Ta<sub>8</sub>C<sub>5</sub> in R-3m, no. 166 was studied in PBEsol, where its average volume per atom equals 13 Å3/atom. Within PBE, Bi<sub>3</sub>SbSeTe<sub>5</sub> (010) in Cm, no. 8 (film thickness 6.5 Å) (remark: doubtful: the cell's symmetry or starting geometry may have kept it from a lower structure) is found to have an IP of 4.7 eV. rock-salt TiN (110) (film thickness 9.0 Å) was studied in LDA (remark: doubtful: it includes the strain energy of another functional's geometry), where its γ<sub>surf</sub> equals 3.1 J/m^2. Within PBEsol, L11 NiCu (11-20) (film thickness 4.9 Å) is found to have a net magnetic moment μ of 0.2 μB/atom. Within MACE-MPA-0 (machine-learned potential), PtNiGe in I-4m2, no. 119 (remark: doubtful: it relaxed to a cell whose proportions differ from the given one's by over 8%) is found to have a ΔH<sub>f</sub> of -0.3 eV per atom. chalcopyrite-type ZnSnP<sub>2</sub> was studied in PBEsol, where its lattice constant a equals 5.620 Å, its unit-cell parameter c equals 11.28 Å, its ρ<sub>calc</sub> equals 4.588 g/cm^3, its ⟨d<sub>NN</sub>⟩ equals 2.399 Å and its minimum interatomic distance equals 2.360 Å. In experiments on it, a = 5.65, c = 11.3 Å and the density is 4.53 g/cm³ (chalcopyrite, from lattice constants). A neutral Si interstitial (Si<sub>i</sub>) in ordered Sn<sub>0.25</sub>Si<sub>0.25</sub>Ge<sub>0.5</sub> in P-4m2, no. 115 (32-atom simulation cell, with respect to the elemental phases) was studied in PET-MAD-S 1.6 (machine-learned potential), where its formation enthalpy equals 3.4 eV. Within LDA, Hf<sub>2</sub>TiSiO<sub>8</sub> in P2, no. 3 is found to have a theoretical band-gap energy of 2.6 eV. Within r2SCAN+rVV10, tetragonal HfO<sub>2</sub> (100) (film thickness 9.0 Å) is found to have an E<sub>vac</sub> − E<sub>CBM</sub> of 1.7 eV. Experimentally, HfO2 (phase not stated) has an electron affinity of 2.5 eV. Within revTPSS, a neutral Hf interstitial (Hf<sub>i</sub>) in Hf<sub>2</sub>ZrS<sub>4</sub>Se<sub>2</sub> in C2/m, no. 12 (27-atom simulation cell, with respect to the elemental phases) (remark: doubtful: it includes the strain energy of another functional's geometry) is found to have a formation enthalpy of -1.4 eV. A neutral Nb vacancy in ZrNbO4 in P-4m2 (24-atom cell, from the pure elements) was studied in LDA (remark: doubtful), where its formation enthalpy equals 3.3 eV. Within PBEsol, In2CS in P3m1 (remark: doubtful) is found to have a Voigt–Reuss–Hill shear modulus of 31.20 GPa, a VRH Young's modulus of 82.02 GPa, an elastic modulus C<sub>11</sub> of 135.1 GPa, an elastic modulus C<sub>12</sub> of 61.98 GPa, an elastic modulus C<sub>13</sub> of 33.26 GPa and an elastic modulus C<sub>33</sub> of 137.1 GPa. Within optB88-vdW, CdPb3Se4 in Pm-3m (remark: doubtful: the cell and its end members may not have kept one structure) is found to have a formation energy referenced to the Fm-3m phases of PbSe and CdSe of 43.44 meV per atom. Within PBEsol, bcc V (110) (film thickness 4.2 Å) is found to have a ⟨d<sub>NN</sub>⟩ of 2.375 Å, a film thickness (nucleus to nucleus) of 1.859 Å and a minimum interatomic distance of 2.375 Å. Within PET-OMAD-S (machine-learned potential), AlB2-type YB<sub>2</sub> in P6/mmm, no. 191 is found to have an elastic modulus C<sub>44</sub> of 153.9 GPa, a ν<sub>VRH</sub> of 0.152, a v<sub>L</sub> (polycrystal) of 8.107 km/s, a polycrystalline transverse sound velocity of 5.195 km/s and an elastic Debye temperature θ<sub>D</sub> of 745.6 K. A Pb-for-Sc substitution (PbSc) (site 1 of 2) in GaSc<sub>3</sub>O<sub>6</sub> in R-3, no. 148 (1 of 12 replaced) was studied in r2SCAN, where its energy of substitution equals 8.3 eV. Within LDA, a neutral vacant Mo site (VMo) in La<sub>2</sub>TiMoN<sub>4</sub> in P-6m2, no. 187 (32-atom simulation cell, with respect to the elemental phases) (remark: doubtful: it includes the strain energy of another functional's geometry) is found to have a formation enthalpy of 5.7 eV. LiAgGa2Te4 in I-4 was studied in PET-MAD-S 1.6+D3(BJ) (machine-learned potential), where its ΔH<sub>f</sub> equals -0.5 eV per atom. Within PBEsol, a Se-for-Br substitution (SeBr) in ordered Cs<sub>0.25</sub>K<sub>0.75</sub>Br in Im-3m, no. 229 (Se doping level: 6.25%) is found to have a net spin magnetization integrated over the cell of 0.999 μ_B and a max. atomic spin moment m<sub>s</sub> of 0.477 μ_B. Within PBE, Ga3BP4 in P-43m is found to have a ρ<sub>calc</sub> of 3.901 g/cm^3, a ⟨d<sub>NN</sub>⟩ of 2.176 Å, a lattice constant a of 5.270 Å, a mean separation ⟨d⟩ between gallium and its 4 closest neighbors of 2.364 Å and a mean separation ⟨d⟩ between boron and its 4 closest neighbors of 2.063 Å. PdNiGaAs (100) in Pmn2<sub>1</sub>, no. 31 (film thickness 7.0 Å) was studied in r2SCAN, where its work function φ equals 4.8 eV. Ni<sub>6</sub>CuInAu<sub>4</sub> in Pmm2, no. 25 was studied in PBE (remark: doubtful: it includes the strain energy of another functional's geometry), where its ΔH<sub>f</sub> equals 0.1 eV per atom. The (10-10) surface of RbC8 in P6/mmm (17.2 Å film) was studied in LDA, where its work function φ equals 3.3 eV. Within HSE06@PBE, ordered Sn<sub>0.5</sub>Si<sub>0.5</sub>C (11-20) in R3m, no. 160 (film thickness 10.0 Å) is found to have a theoretical smallest valence-to-conduction band gap at the same k-point of 1.319 eV. Within LDA, Al<sub>2</sub>GeSiO<sub>7</sub> (010) in Cm, no. 8 (film thickness 3.9 Å) (remark: doubtful: it includes the strain energy of another functional's geometry) is found to have a γ<sub>surf</sub> of 2.4 J/m^2. Cd<sub>4</sub>S<sub>3</sub>O in Pm-3m, no. 221 was studied in PBEsol, where its elastic Debye temperature θ<sub>D</sub> equals 313.0 K. Within WC, Fe<sub>2</sub>Si (001) in I4/mmm, no. 139 (film thickness 4.4 Å) is found to have a net magnetic moment μ of 1.3 μB/atom. Within r2SCAN, a N-for-C substitution (NC) (site 5 of 6) in NbSiC<sub>2</sub> in P3m1, no. 156 (1 of 18 replaced) is found to have a lattice constant a of 3.198 Å, a unit-cell parameter c of 16.46 Å, an average nearest-neighbor distance at the 4-coordinate dopant site of 1.969 Å and a volume change per atom of -0.507 %. Within PBE, ordered In<sub>0.5</sub>Ga<sub>0.5</sub>AlO<sub>3</sub> in R3, no. 146 (remark: doubtful) is found to have a hole effective mass (harmonic mean over directions) of 1.912 m₀. Within r2SCAN, Pd<sub>4</sub>Se (001) in P-42<sub>1</sub>c, no. 114 (film thickness 8.5 Å) is found to have a ⟨d<sub>NN</sub>⟩ of 2.458 Å, a film thickness (nucleus to nucleus) of 7.039 Å and a minimum interatomic distance of 2.433 Å. orthorhombic IrSi (001) (film thickness 12.5 Å) was studied in WC, where its theoretical band-gap energy equals 0.0 eV. Within PBEsol, F$_6$InSc in R$\bar{3}$ is found to have an ε<sub>s</sub> of 7.